{"compound": "3C-silver", "system": "under biaxial strain of -0.75% in the (111) plane", "method": "r²SCAN", "remark": "doubtful: the k-mesh, or the interpolation on it, may be too coarse", "cell length a [Å]": 4.093, "ρ [g/cm3]": 10.45, "maximum distance from Ag to its first-shell neighbors [Å]": 2.908, "relative change in the (111) interplanar spacing [%]": 0.652, "measured": "unstrained Ag (Fm-3m): density 10.4 g/cm³ (298 K); unstrained Ag (fcc, Fm-3m): a = 4.086 Å"}